DFT results

revPBE predicts that TmIn3 in Pm-3m has a lattice constant a of 4.666 Å. As measured, it has a = 4.561 Å (ordered Cu3Au type).

AM05 predicts that η′-Cu6Sn5 has a lattice constant a of 10.957 Å, a lattice constant b of 7.240 Å, a lattice constant c of 9.731 Å and a cell angle β of 98.52 degrees. Experiment gives it a = 11.022, b = 7.282, c = 9.827 Å (on the paper's own axes).

revPBE+D3 gives L12 ZrRh3 a lattice constant a of 3.894 Å. As measured, ZrRh3 (Pm-3m) has a = 3.928 Å (Cu3Au-type, zirconium-rich limit of homogeneity range).

r2SCANh predicts that half-Heusler HfCoSb has a lattice constant a of 6.010 Å. In experiments on it, a = 6.038 Å.